Simulation summary

| Crystal | Space group | Case | Theory | Remark | Average volume per atom [Å³/atom] | measured |
|---|---|---|---|---|---|---|
| RuH3 | Pm-3m | - | rMS-RPBEl | - | 5.5 | - |
| Ga3Pt4HfSr2 | P-4m2 | - | DFT-LDA | - | 19.3 | - |
| rock-salt YTe | - | - | DFT-LDA | - | 27.4 | volume 28.30 Å³/atom (diffraction) |
| HfLi2F6 | P-31m | - | rev-vdW-DF2 | - | 11.1 | volume 11.06 Å³/atom (293 K, diffraction) |
| LiCuAlGaSe4 | Ama2 | - | DFT (PBEsol) | - | 22.1 | - |
| LiRh7 | Fm-3m | - | PET-OMat-S (machine-learned potential) | - | 13.8 | - |
| RhZnTe | F-43m | biaxially strained by -1.2% in the (110) plane | r2SCAN meta-GGA | - | 19.0 | - |
| ordered Sr0.25Ca0.75Cu | P3m1 | - | HISS | - | 29.0 | - |
| Li2CaAsP | I4mm | - | SCAN+rVV10 | - | 17.9 | - |
| Ag3Cd | P63/mmc | biaxially strained by +1.5% in the (0001) plane | CHGNet 0.3.0 (machine-learned potential) | - | 18.9 | - |
| Ir2ScHf | P42/mmc | uniaxial strain ∥ [100]: +3.6% | DFT (PBEsol) | - | 16.8 | - |
| CaSrNaKCl6 | R3 | - | DFT (PBEsol) | - | 28.9 | - |
| GdZrSb | I4/mmm | at 4 GPa | DFT (PBEsol) | - | 23.8 | - |
| Cu2LiSbS4 | I-42m | - | PET-MAD-S 1.6 (machine-learned potential) | - | 20.1 | - |
| Ti2PdNi3Al2 | P3m1 | -1% uniaxial strain along [1-100] | DFT (PBEsol) | - | 13.5 | - |
| Mg6Pb2Se4Te3S | Fmm2 | biaxially strained by -1% in the (001) plane | r2SCAN meta-GGA | - | 31.0 | - |
| CO2 | Pbcn | under 2 GPa pressure | rVV10 | - | 12.4 | CO2 (Pa-3) at ambient pressure: volume 14.82 Å³/atom (150 K, diffraction) |
| CoPtNi2Si4 | Amm2 | Amm2 order with 50% unlike pairs | DFT (PBEsol) | doubtful: it relaxed to a cell whose proportions differ from the given one's by over 8% | 11.9 | - |
| LiCo2IO6 | R3 | +0.75% biaxial strain in the (10-10) plane | HSE06 hybrid DFT | - | 9.8 | - |
| Y3O2 | R-3m | - | r2SCAN meta-GGA | - | 18.0 | - |
| Cu2Hg2S3Te | Cm | - | DFT (PBEsol) | - | 22.5 | - |
| GaTaY | P4/nmm | - | DFT (PBEsol) | - | 21.1 | - |
| TaPt2S2Se4 | P3m1 | -1% uniaxial strain along [11-20] | r2SCAN+D3(BJ) | - | 21.2 | - |
| Co2BaSi | P63/mmc | biaxially strained by -1.2% in the (0001) plane | DFT (PBEsol) | - | 19.0 | - |
| infinite-layer SrCuO2 | P4/mmm | -2.4% biaxial strain in the (100) plane | vdW-DF | - | 13.8 | - |
| 21H-SiC | - | biaxially strained by -3% in the (0001) plane | PET-OMAD-S (machine-learned potential) | - | 9.8 | unstrained SiC (R3m): volume 10.33 Å³/atom (diffraction) |
| Be2Hg2MgTe5 | I-4m2 | - | r2SCAN meta-GGA | - | 29.6 | - |
| Zn5Hg3S6Se2 | P3m1 | biaxially strained by +1.6% in the (0001) plane | optPBE-vdW | - | 24.2 | - |
| rutile SnO2 | - | - | r2SCAN+rVV10 | - | 12.0 | volume 11.92 Å³/atom (diffraction) |
| In2Ir | Fddd | biaxially strained by +3% in the (001) plane | HSE06 hybrid DFT | - | 20.6 | - |
| In3Cu4Ni4Au | P3m1 | under 3 GPa pressure | DFT (PBEsol) | - | 13.3 | - |
| GaCd2AgTe4 | Pm | - | LAK | - | 35.6 | - |